Computed values

Crystal & Symmetry & System & Functional & Volume [Å³/atom] & experiment \\
\hline
Hf2CoCuGe2 & P3m1 & - & r2SCAN+rVV10 & 15.5 & - \\
AlGa$_2$P$_2$Sb & I$\bar{4}$m2 & under 1.5 GPa pressure & PBEsol+D3(BJ) & 22.1 & - \\
YKS$_2$ & P$\bar{3}$m1 & - & r²SCAN & 26.3 & YKS2 (R-3m): volume = 25.54 Å³/atom (293 K, diffraction) \\
AlLaSeS & Pm & +0.8% isotropic strain within the (001) plane & rSCAN & 24.0 & - \\
Cs2Rb2BeAs2 & R-3m & - & r²SCAN & 41.2 & - \\
TiAl2 & P21/m & - & HSE & 16.0 & TiAl2 (Cmmm): volume = 16.09 Å³/atom (diffraction) \\
Ti$_5$Rh$_4$Ag & P4/mmm & - & LDA & 14.6 & - \\
VTaC$_2$ & P4/mmm & - & r²SCAN & 10.2 & - \\
tantalum nitride & P$\bar{6}$2m & -1.6% isotropic strain within the (0001) plane & HSE & 11.0 & unstrained TaN (P-62m): volume = 11.34 Å³/atom (diffraction) \\
SnZn$_2$Te$_4$ & I$\bar{4}$ & - & HSE & 32.4 & - \\
RbLiCl2 & P4/nmm & +2.4% uniaxial strain along [001] & PET-OMat-S (machine-learned potential) & 27.6 & - \\
Ga$_3$PtY$_3$Si$_2$ & P$\bar{6}$2m & - & r2SCAN+SOC & 19.3 & - \\
silver indium telluride & P$\bar{4}$m2 & - & r²SCAN & 34.1 & AgInTe2 (I-42d): volume = 33.02 Å³/atom (diffraction) \\
CuTaGeSi & P4/nmm & - & r2SCAN+SOC & 14.5 & - \\
Cd$_2$GeSe$_4$ & I$\bar{4}$2m & - & r²SCAN & 28.7 & - \\
TaVMo2 & C2/m & - & SevenNet-0 (machine-learned potential) & 16.0 & - \\
GaBiTe$_3$ & Cmc2$_1$ & - & r2SCAN+rVV10 & 34.7 & - \\
AlGaSe$_3$ & Cc & - & GGA-PBEsol & 24.5 & - \\
CuSr$_2$O$_4$ & I4/mmm & - & GGA-PBEsol & 12.8 & - \\
YNa$_2$SbSe$_4$ & P2/m & - & LDA & 24.2 & - \\
V3W & P4/mmm & - & SevenNet-l3i5 (machine-learned potential) & 14.1 & - \\
Mg2PN3 & Cmc21 & -0.5% uniaxial strain along [001] & r2SCAN+D3(BJ) & 10.6 & unstrained Mg2PN3 (Cmc21): volume = 10.87 Å³/atom (diffraction) \\
GdNaSe$_2$ & R$\bar{3}$m & - & r2SCAN50 & 26.0 & - \\
TiNbGe & I4/mmm & - & HISS & 16.1 & - \\